Simulation summary

PBEsol with the coupling to phonons gives Sn3InTe4 in Pm-3m an electronic specific heat coefficient γ of 8.86 mJ/(mol K²).
Boltzmann equation in r2SCAN predicts that half-Heusler HfIrSb in F-43m (temperature: 300) has an isotropic average of the lattice thermal conductivity at 300 K at the r2SCAN level of 22.3 W m-1 K-1.
HSE06 with spin-orbit coupling predicts that Sr2PI in R-3m has a HSE06 direct–fundamental gap difference including SOC of 0.15 eV and a decrease in the HSE06 bandgap on including SOC of 0.04 eV.
rev-vdW-DF2 predicts that gold(I,III) chloride in P-1 has a calculated density of 5.87 g/cc and a signed distance to the hull of all other phases (positive above) of -13 meV/atom. In experiments on AuCl2 (phase not stated), the density is 5.1 g/cm³ (288 to 298 K).
perturbation theory (r2SCAN) predicts that RbScTe2 in R-3m has an optical dielectric constant (AMSET input) of 7.0.
DFT-HSE06 gives bismuth telluride bromide in P3m1 a calculated minimum direct energy gap of 1.72 eV. Measurements on it find a smallest direct gap of 0.5 eV (295 K, absorption edge).
a fit to the RPA's screening (on r2SCAN's bands) gives ScMg3O3N in P4/nmm a screening parameter of 1.40 Å⁻¹.
DFT-r2SCAN gives GaSr6Ge in Pmm2 a calculated density of 3.12 g/cc, a signed distance to the hull of all other phases (positive above) of 147 meV/atom and a density of states at the Fermi energy of 0.90 per eV per atom.
DFT-r2SCAN gives LaTaF8 in P-4 a calculated density of 6.39 g/cc and a crystal binding energy relative to isolated atoms of 5.77 eV/atom.
r2SCAN+rVV10 gives strontium azide in C2/m a magnetization M of 0.00 μ_B/atom.
DFT-r2SCAN predicts that tellurium dioxide in P2_1/c has a high-frequency dielectric constant ε∞ of 4.80. Measurements on TeO2 (alpha, tetragonal paratellurite, P41212) find an electronic permittivity of 5.38 (single crystal, along c, 300 K, FT-IR reflectance).
DFT-r2SCAN gives RhZr4As in I422 a ΔEf of -0.80 eV/atom.
r2SCAN+rVV10 gives TlKGe in P4_2/mmc a ΔEf of 0.12 eV/atom.
r2SCAN, of the electrons alone, at long wavelengths predicts that MgB12C2 in Imma has a refraction index of 2.720 and a birefringence δ of 0.120.
r2SCAN+rVV10 gives CrAcS3 in R-3c a ΔEf of -1.79 eV/atom.
DFT-r2SCAN gives Au2SrSi2 in I4/mmm a calculated density of 9.00 g/cc, a crystal binding energy relative to isolated atoms of 4.12 eV/atom and a density of states at the Fermi energy of 0.296 per eV per atom.